First-principles data

Crystal  Space group  System  Functional  Remark  Result  expt.
NiRhAs  P4/nmm  (211) surface, no spin  r²SCAN  -  γ_surf 1.56 J/m²  -
Ti2C  Fd-3m  -  r²SCAN  -  shear modulus μ 79.6 GPa; Young's modulus 203 GPa  -
MoRh6Sn intermetallic  P4/mmm  -  r²SCAN  -  E_form of the lowest-energy stoichiometric antisite pair 0.62 eV  -
calcium copper iridium oxide (CaCu3Ir4O12)  Im-3  -  r²SCAN  the magnetic order is undecided  magnetic moment per atom 0.05 Bohr magnetons per atom  -
beta-digallium triselenide  -  -  r²SCAN+rVV10  -  mass density 5.08 g/cm³; formation energy with respect to competing phases -24 meV per atom; E_coh 3.53 eV atom⁻¹  Ga2Se3 (phase not stated): cohesive energy = 3.37 eV per atom (heats of formation)
YScAl intermetallic  P6_3/mmc  (10-13)-oriented surface  r²SCAN  -  work function φ 3.30 eV  -
mercury cadmium telluride (HgCdTe2)  P-4m2  -  a fit to the RPA's screening (on r²SCAN's bands)  -  range-separation parameter 1.12 Å⁻¹  -
Ta3Nb intermetallic  P4/mmm  -  r²SCAN  -  E_form 0.00 eV atom⁻¹  -
cesium lead tribromide  Pnma  (102)-oriented surface  r²SCAN+rVV10  -  γ_surf 0.23 J/m²  -
MnGa4  Im-3m  -  r²SCAN+rVV10  -  largest site-resolved magnetic moment 1.85 Bohr magnetons; J_s 0.00 T; magnitude of the spin polarization at the Fermi level 0.00 %; min(E_non-FM) − E_FM -139 meV per magnetic atom  ordered moment = 0.8 μB (cubic PtHg4 type, for Mn, 1.5 K, neutron powder diffraction)
Sr3Bi4  Cmcm  -  r²SCAN  -  V/N 36.2 A^3/atom  -
Li2Ag4In3  C2/m  -  r²SCAN  -  V/N 18.6 A^3/atom  -
TaNb6Ga intermetallic  Pm-3  (321)-oriented surface  r²SCAN  -  work function φ 3.66 eV  -
Hf4PdAu  P4/mmm  -  r²SCAN  -  E_form -0.49 eV atom⁻¹  -
Mg2Te3O8  C2/c  -  r²SCAN  -  energy of the self-trapped hole level above the valence band maximum 2.02 eV; STH binding energy 0.723 eV  -
CdCu2GeSe2S2  C2  -  r²SCAN  -  mass density 5.19 g/cm³; formation energy with respect to competing phases 12 meV per atom; E_coh 3.43 eV atom⁻¹  -
AlGeSe  R-3m  -  the RPA on parting layers (on PBEsol's orbitals, with r²SCAN+D4's spacing and relaxation)  -  RPA interlayer binding energy 12.7 meV/Å^2  -
AgCuInGaTe4  I-4  -  r²SCAN  -  mass density 5.90 g/cm³; formation energy with respect to competing phases 6 meV per atom; E_coh 2.99 eV atom⁻¹  -
copper barium tin sulfide  P3_121  -  r²SCAN+rVV10  -  mass density 4.66 g/cm³; formation energy with respect to competing phases -10 meV per atom; E_coh 4.24 eV atom⁻¹  BaCu2SnS4 (trigonal, P31): density = 4.574 g/cm³ (single crystal, calculated from X-ray cell)
Zr2CuAl5 intermetallic  I4/mmm  -  r²SCAN  -  signed spin polarisation of the current (majority +, minority −) 0.00 %; minimum plasma energy ħω_p over all directions 4.31 eV; largest principal value of the plasma frequency tensor 4.69 eV; ρλ figure of merit 17.9 10⁻¹⁶ Ω m²; best-axis ρλ product 16.3 10⁻¹⁶ Ω m²; ρ × λ (worst-case axis) 18.8 10⁻¹⁶ Ω m²  -
Ba8Sr7TcO2(O2)15  P1  -  r²SCAN  -  E_form -1.99 eV atom⁻¹  -
FeNiCuGe2  Pmma  (001) surface  r²SCAN  -  γ_surf 1.54 J/m²  -
chalcopyrite magnesium silicon diphosphide  -  -  r²SCAN+rVV10  -  mass density 2.30 g/cm³; formation energy with respect to competing phases -77 meV per atom; E_coh 3.96 eV atom⁻¹  density = 2.296 g/cm³ (chalcopyrite, X-ray)
erbium indium telluride (ErInTe2)  R-3m  -  r²SCAN+rVV10  -  mass density 6.83 g/cm³; formation energy with respect to competing phases 22 meV per atom  -
LaYPd4 intermetallic  Cmcm  -  r²SCAN  -  V/N 20.3 A^3/atom  -
Al4Mn13Bi2Ge2O28  C2/m  -  r²SCAN+U  -  shear modulus μ 52 GPa; Young's modulus 139 GPa  -
lanthanum tin carbide (La3SnC)  Pm-3m  -  RPA on RPBE's orbitals, for r²SCAN+rVV10's lowest face  -  γ_RPA 0.92 J/m²  -
Ho6Cu2In intermetallic  Immm  -  r²SCAN  -  shear modulus μ 27 GPa; Young's modulus 71 GPa  -
kappa-phase Mo4Hf9B  -  (10-11)-oriented surface  r²SCAN  -  γ_surf 2.42 J/m²  -
NbPrSrBaO6  P-1  -  HSE  -  E_form -3.07 eV atom⁻¹  -
TaBO4  I41/amd  (100) surface, against: InP  r²SCAN  -  ionization energy (IE) calculated with a semilocal XC functional 8.18 eV; semilocal EA 4.14 eV  -
Li2La2Co15  R-3m  -  r²SCAN  -  crystal elongation from the Wulff construction 1.009; Wulff shape flatness 1; fractional area of the dominant set of symmetry-equivalent faces on the Wulff polyhedron 29 %; average surface energy γ_avg of the Wulff particle 1.74 J/m²; E_f of a 5 nm nanoparticle 0.205 eV atom⁻¹; degree of sphericity of the equilibrium crystal habit 0.98  -